Measurements on HgSe (F-43m) find a Debye temperature of 151 K (from elastic constants, 10 MHz pulse-echo elastic constants). When zinc-blende HgSe (F-43m) is calculated with DFT-r2SCAN, the isotropic aggregate V_P is 2.947 km s⁻¹, the polycrystalline shear wave velocity is 1.316 km s⁻¹ and the elastic-constant Debye temperature T_D is 143.0 K.
We ran DFT-PBE on Ge₃Si₂Sn (P3m1) and found that its cell volume per atom is 25 A^3/atom.
When Co₃Fe₄Ni (I4/mmm) (+1.2% equibiaxial strain in (100)) is calculated with PET-OMat-S (machine-learned potential), the cell volume per atom is 12 A^3/atom.
When O₄TiV (I-4m2) (-1.2% equibiaxial strain in (110)) is calculated with DFT-PBEsol, the magnetic moment per atom is 0.2 μB per atom.
We ran MACE-MPA-0+D3(BJ) (machine-learned potential) on AlBiO₃ (P4mm) and found that its E_form is -2.3 eV atom⁻¹.
We ran DFT-PBE on PdSi₂Zr (Pmc2₁) and found that its cell volume per atom is 17 A^3/atom.
When TlPbI3 (Pm-3m) is calculated with DFT-PBE, the isotropic shear modulus μ (Hill approximation) is 5.32 GPa, the E_VRH is 14.31 GPa, the C11 is 37.42 GPa, the C12 is 4.30 GPa and the C44 is 1.87 GPa.
We ran DFT-PBE on K2PbSiTe4 (C2/m) (+0.75% biaxial strain in the (001) plane) and found that its electronic DOS in a window of about ±0.2 eV centered on the Fermi energy is 0.532 states/eV per atom, its strain energy is 0.524 meV per atom and its mean in-plane stress σ_∥ (positive = tensile) is 0.322 GPa.
We ran WC on Fe2CoPd5 (P4/mmm) (+1.5% biaxial strain in the (100) plane, other dimensions held) and found that its electronic DOS in a window of about ±0.2 eV centered on the Fermi energy is 0.694 states/eV per atom, its spin polarization P close to the Fermi level is -54.62 % and its maximum site-projected spin moment is 3.178 μ_B.
When As₂Cr₂O₇Tl₂ (P1) is calculated with PBE+U, the maximum site-projected spin moment is 2.990 μ_B.
Experiment gives Si (Fd-3m) a shear modulus of 66.7 GPa (298 K, Voigt-Reuss-Hill average), a Young's modulus of 161 GPa (polycrystal, approximate value), a microindentation hardness of 1150 kgf/mm² and a longitudinal speed of sound of 9.1 km/s. Experiment gives Si (phase not stated) a Poisson's ratio of 0.22 (isotropic average). When open-framework Si (Si24) (Cmcm) is calculated with PET-OMat-S (machine-learned potential), the isotropic shear modulus μ (Hill approximation) is 45.25 GPa, the E_VRH is 113.0 GPa, the energy difference ΔE with respect to the Ia-3 phase is -65.30 meV per atom, the polycrystalline Poisson's ratio ν (Hill average) is 0.248, the calculated Vickers hardness (empirical relation) is 6.833 GPa and the isotropic aggregate V_P is 7.989 km s⁻¹.
When CrGeTe₃ (R-3) (in the unit cell of CrSiTe₃) is calculated with rev-vdW-DF2, the average nearest-neighbor distance ⟨d_NN⟩ is 2.599 Å and the average nearest-neighbor distance at the 4-coordinate Ge site is 2.562 Å.
We ran DFT-PBEsol on Al₂FeLa₃O₉ (Cmmm) and found that its magnetic moment per atom is 0.1 μB per atom.
When L12 Ni3Ge (Pm-3m) is calculated with DFT-PBEsol, the cell volume per atom is 11 A^3/atom.
We ran DFT-PBEsol on Co₂Fe₂MnNi₇ (Amm2) ((001) biaxial strain, ε_∥ = -3.6%, ε_⊥ = 0) and found that its electronic DOS in a window of about ±0.4 eV centered on the Fermi energy is 0.940 states/eV per atom, its spin polarization P close to the Fermi level is -14.96 %, its maximum site-projected spin moment is 2.752 μ_B, its strain energy is 51.54 meV per atom and its mean in-plane stress σ_∥ (positive = tensile) is -23.45 GPa.
When Pb2NbSnO6 (P4/mmm) is calculated with SevenNet-0 (machine-learned potential), the cell volume per atom is 14 A^3/atom.